Relaxed structures from a DFT study of Nb on Ta's site in Ta3N5 (Cmcm)

They can include metastable forms and reference structures, such as a clean host or a free molecule. Learned potentials proposed many of the starting structures, and made any amorphous part.

A periodic cell (N50NbTa29, charge +2), relaxed in r2SCAN with forces of up to 0.39 eV/Å left:
80
Lattice="0 -10.2616 0 0 0 10.2984 -9.6807 -5.1308 0" pbc="T T T"
Ta -3.888 -11.642 0.633
Ta -9.674 -6.543 0.638
Ta -5.783 -6.513 0.635
Ta -7.741 -11.675 0.651
N -7.736 -7.115 0.739
Ta -1.928 -6.544 0.654
N -1.944 -1.985 0.741
N -5.824 -12.252 0.764
N 0.001 -7.183 0.799
N -3.854 -7.122 0.763
N -9.679 -14.962 1.23
N -7.73 -9.813 1.23
N -3.864 -9.797 1.236
N -5.817 -4.667 1.235
N -1.954 -4.682 1.23
Ta -7.676 -8.285 2.53
N -9.68 -7.63 2.477
Ta -2.019 -3.151 2.532
N -7.759 -12.71 2.596
Ta -3.864 -8.272 2.58
Ta -0.012 -8.33 2.616
N -5.784 -7.586 2.551
N -1.926 -7.576 2.595
Ta -5.838 -3.142 2.583
N -3.901 -2.455 2.551
N -7.712 -9.772 3.933
N -3.858 -9.778 3.943
N -5.82 -4.647 3.943
N -1.948 -4.641 3.93
N -0.006 -9.871 4.036
N -7.712 -7.146 4.329
N -1.966 -2.016 4.328
N -5.792 -12.22 4.379
N -3.889 -7.093 4.379
N -0.003 -7.082 4.398
Ta -9.674 -6.76 4.351
Ta -7.69 -11.605 4.53
Ta -3.862 -11.633 4.536
Ta -5.811 -6.499 4.543
Ta -1.986 -6.471 4.533
N -0.028 -0.06 5.506
Ta -7.725 -8.869 5.777
Ta -3.88 -8.887 5.772
Ta -5.8 -3.757 5.78
Ta -1.955 -3.736 5.774
N -7.692 -13.344 5.941
Nb -0.001 -8.496 5.877
N -5.808 -8.286 5.925
N -1.985 -8.203 5.946
N -9.676 -8.128 5.922
N -3.866 -3.158 5.92
N -7.767 -10.706 6.385
N -3.848 -10.743 6.375
N -5.824 -5.613 6.378
N -1.927 -5.572 6.387
Ta -3.857 -12.264 7.738
Ta -5.801 -7.137 7.743
N -1.943 -2.705 7.748
N -5.783 -12.955 7.75
N -9.677 -12.876 7.773
Ta -7.666 -12.237 7.758
N -7.73 -7.848 7.755
N -3.89 -7.823 7.756
Ta -1.998 -7.104 7.761
Ta -9.674 -7.273 7.916
N -9.677 -5.627 8.971
N -7.696 -10.756 9.099
N -3.873 -10.756 9.085
N -5.805 -5.624 9.086
N -1.977 -5.622 9.101
N -7.753 -13.435 9.534
N -9.678 -8.348 9.538
N -1.924 -8.306 9.534
N -5.787 -8.31 9.556
N -3.89 -3.178 9.553
Ta -7.673 -8.922 9.693
Ta -3.862 -8.91 9.692
Ta -0.002 -8.889 9.69
Ta -5.821 -3.778 9.692
Ta -2.01 -3.788 9.701
